Li2SnSiS4 (space group I-42m) (start: r²SCAN) was studied in GW (G0W0 from r2SCAN), where its computed band gap equals 2.9 eV.

Within r²SCAN, NaTaWB6 (space group Pbam) is found to have a net magnetic moment of 0.0 μB per atom.

Within r2SCAN+rVV10, SrGeSeS (space group Cmc21) is found to have a formation energy of -1.4 eV per atom.

Within r²SCAN, ZnGa2GeO6 (space group Pna21) is found to have a volume of 10 Å³ per atom.

Within r2SCAN+rVV10, NaSi2N3 (space group Cmc21) is found to have a volume of 10 Å³ per atom. In experiments on it, the volume is 10.59 Å³/atom (293 K, diffraction).

Within the learned potential PET-MAD, at its own relaxed structure and not DFT's, NaCu2Zn2As3 (space group R-3m) is found to have a volume in a learned potential, at its own relaxed structure of 18.56 Å³ per atom, a formation energy in a learned potential, at its own relaxed structures of -0.167 eV per atom and an energy above rivals in a learned potential, at its own relaxed structures of 122 meV per atom.

IrTe6Br3 (space group R-3c) was studied in r2SCAN+D4, where its mean electron effective mass equals 0.47 electron masses.

MoMnRh2 (space group I4/mmm) was studied in r²SCAN, where its computed band gap equals 0.0 eV.